Computed values

1. pyrochlore lanthanum dititanate (Fd-3m, #227), +3% biaxial strain parallel to (110): LDA calculated band gap 2.6 eV; vs experimental value: unstrained La2Ti2O7 (layered perovskite, P21): band gap = 4.05 eV (powder, UV-Vis diffuse reflectance)
2. GeTi3O8 (P-4m2, #115), in the HfTi3O8 lattice: GW (G₀W₀@PBEsol) calculated band gap 3.6 eV
3. Ti2SrPbO6 (P4/mmm, #123), at a pressure of 10 GPa: HSE06 calculated band gap 2.6 eV; vs experimental value: Pb0.5Sr0.5TiO3 (alloy): optical gap = 3.55 eV (film)
4. TiSnS2Se2, freestanding sheet: HSE06 calculated band gap 0.0 eV
5. YCl3, sheet, on the lattice of InCl3: PBE0@PBE calculated band gap 6.9 eV
6. WSeTe, sheet, -1% uniaxial strain in its plane, at right angles to a shortest lattice vector: GLLB-SC calculated band gap 2.0 eV
7. Ni2CoCu3P3 (Amm2, #38): MS2 calculated band gap 0.0 eV
8. Al2Ga2PAs3 (P-4m2, #115), -0.5% biaxial strain parallel to (001): r²SCAN+D3(BJ)-ATM calculated band gap 1.5 eV
9. ordered Ge0.5Si0.5O2 (Cmmm, #65): HSE06 calculated band gap 4.6 eV
10. Mo2W2NbTa (Amm2, #38), +1.6% biaxial strain parallel to (100): PBE calculated band gap 0.0 eV
11. MgCdCl4, sheet, +0.75% biaxial strain in its plane: HSE06@PBE calculated band gap 5.7 eV
12. WTa4C5 (R-3m, #166): PBEsol calculated band gap 0.0 eV
13. AlInO3 (R-3, #148): r2SCAN calculated band gap 3.3 eV
14. strontium stannate (SrSnO3) (Pm-3m, #221), at a pressure of 20 GPa: LDA calculated band gap 2.6 eV; vs experimental value: SrSnO3 (Pnma) at ambient pressure: band gap = 3.9 eV (powder, 295 K, UV-Vis-NIR reflectance)
15. MoTaS3Se (P3m1, #156), +2% uniaxial strain parallel to [1-100]: LDA calculated band gap 0.0 eV
16. AlGaScN3 (P3m1, #156), in the ScInAlN3 lattice: PBE0 calculated band gap 3.3 eV
17. SnZrPb2O6 (Pmm2, #25), +0.5% biaxial strain parallel to (001): optB88-vdW calculated band gap 2.2 eV
18. ZrTiPd2Sn2 (P-4m2), at 6 GPa: HSE06 calculated band gap 0.8 eV
19. Al2PAs (P3m1), +1% uniaxial strain along [0001]: RPBE calculated band gap 1.4 eV
20. BAlP2 (P-4m2, #115): LDA calculated band gap 0.6 eV
21. ordered Sn0.5Si0.5O2 (C2/m, #12), -2% biaxial strain parallel to (100): PBEsol calculated band gap 2.7 eV
22. MgZnO2 (Pmn21): HSE06 calculated band gap 3.5 eV; vs experimental value: Mg0.5Zn0.5O (alloy): band gap = 4.5 eV (film, metastable solid solution)
23. spinel Sn3N4 (Fd-3m): GLLB-SC calculated band gap 1.0 eV; vs experimental value: band gap = 1.6 eV (powder, soft X-ray absorption and emission spectroscopy)
24. Hg3MgS3Se (Pm, #6): PBE0@PBE calculated band gap 1.5 eV
25. Cd5S2SeTe2 (I-4m2): PBE+D3(BJ) calculated band gap 0.4 eV
26. ordered Si0.125Ge0.875 (Pmm2, #25): PBEsol+D3(BJ) (remark: doubtful: the gap is so narrow that the bands may be crossed or inverted) calculated band gap 0.1 eV
27. NbTa2VC4 (Pmm2, #25): r²SCAN+rVV10 calculated band gap 0.0 eV
28. CaRuO2Se (P4/mmm), at 15 GPa: r2SCAN calculated band gap 0.0 eV
29. D023 hafnium trialuminide, +3% biaxial strain parallel to (110): PBEsol calculated band gap 0.0 eV; vs experimental value: unstrained HfAl3 (I4/mmm): band gap = 0 eV (metallic, no gap)
30. Al3YO6 (R3, #146): HSE06@PBE calculated band gap 6.9 eV
31. gallium nitride (GaN): PBEsol calculated band gap 1.7 eV; vs experimental value: band gap = 3.4 eV (2H)
32. Ag3AsSe3 (R3c), +1.5% biaxial strain in the (0001) plane: PBE+D3 calculated band gap 0.6 eV